According to rVV10, Ni3Cu3Sn2 (Pm) (remark: doubtful: it includes the strain energy of another functional's geometry) has an energy of formation of 0.0 eV per atom.
According to PBE+U, vanadium substituting for Ti in Ti3MnO8 (P63mc) (substituted fraction x = 1/6) has a net spin moment of the cell of 7 μB and a largest spin moment on one atom of 3.198 μB.
According to DFT-PBE, a neutral Si vacancy (8-fold site) in BaMg4Si3 (P4/mmm) (32-atom cell) has a density of states within about 0.4 eV of the Fermi level of 0.263 states/eV per atom.
According to DFT-PBE, SnSiO4 (P21) has an energy of formation of -2.1 eV per atom.
According to rSCAN, V substituting for Ti in Ti2MnCo (Fm-3m) (1 in 16) (remark: doubtful: it includes the strain energy of another functional's geometry) has a substitution energy of 0.6 eV.
At the PBE+D3 level, the cubic cadmium telluride(110) surface (film thickness 9.2 Å) shows an ionization potential of 5.3 eV. In the lab, it shows an ionisation energy of 5.8 eV ((110) face).
According to WC, aluminum fluoride (R-3m) has an elastic constant C44 of 115.3 GPa, a Poisson's ratio (Hill average) of 0.234, a longitudinal speed of sound in a polycrystal of 8.951 km/s, a transverse speed of sound in a polycrystal of 5.278 km/s and an elastic Debye temperature of 762.5 K.
At the DFT (r2SCAN) level, the (010) surface of Ru2PtNi (Cm) (8.0 Å film) shows a work function of 4.7 eV.
At the optB88-vdW level, a neutral missing Se atom in a sheet of niobium diselenide (supercell of 36 atoms at an in-plane biaxial strain of +2.4%) (remark: doubtful) shows a density of states within about 0.4 eV of the Fermi level of 0.562 states/eV per atom.
According to DFT (LDA), the (11-20) surface of ferroelectric LiNbO3 (R3c) (7.6 Å film) has a calculated smallest direct gap of 2.693 eV. When bulk LiNbO3 (R3c) is measured, the smallest direct gap is 3.8 eV (single crystal, optical absorption).
According to r²SCAN+D3(BJ), MoSeTe (P-6m2) has a lattice constant a of 3.414 Å and a lattice constant c of 13.57 Å.
According to r²SCAN+D3(BJ), a nanosheet of PdTaNbS6 (Cm) (1 monolayer) has a mean distance to the nearest neighbour of 2.400 Å, a height between the outermost atoms of 3.632 Å, a lattice constant a of 3.276 Å and a lattice constant b of 18.19 Å.